Simulation summary

tetragonal AsCsNa2O4 in I-42m, #121 by DFT-r2SCAN (remark: doubtful) → m_h* (harmonic average over directions) 1.971 mₑ
AuCu3-type YTl3 in Pm-3m by SevenNet-l3i5 (machine-learned potential) → V/N 27.3 Å3/atom; vs experiment: volume 25.63 Å³/atom (diffraction)
monoclinic IOSc in C2/m, #12, -1% biaxial strain in the (100) plane by r2SCAN+D3(BJ) → electron band mass 1.56 mₑ
rhombohedral Ag3CoSr4 in R-3m, #166 by DFT-HSE06 (remark: not the ground state) → net spin moment 0.24 μB/atom
orthorhombic BiLa2Te2Y in Imm2, #44, -1.2% uniaxial strain along [001] by HSE12 → DOS within ~0.2 eV of E_F 0.414 states/eV per atom, elastic strain energy 0.813 meV atom⁻¹, tension-positive uniaxial stress -0.671 GPa
orthorhombic LaP4ScY2 in Imma, #74, Imma order with 62% unlike pairs by vdW-DF-cx (remark: doubtful: it includes the strain energy of another functional's geometry) → energy difference ΔE with respect to the P2/m ordered configuration 10.94 meV atom⁻¹
orthorhombic BiGaS4 in Cmmm, #65 by WC → ΔH_f -0.08 eV/atom
triclinic CuO7S2 in P-1, #2 by DFT-PBEsol (remark: doubtful) → computed bandgap energy 0.47 eV
monoclinic Rb2SbScSe4 in P2/m, #10 by DFT-PBEsol → B_0 40 GPa
cubic Hg3MnSe4 in P-43m, #215, +0.5% biaxial strain in the (111) plane by AM05+SOC → computed bandgap energy 0.00 eV
tetragonal Mg2Pb2SSe3 in P4mm, #99, at 1.5 GPa by DFT-PBEsol → m_h* (harmonic average over directions) 0.355 mₑ
triclinic C2H6N10S2 in P-1, #2, +1% biaxial strain in the (001) plane by HLE16 → computed bandgap energy 2.50 eV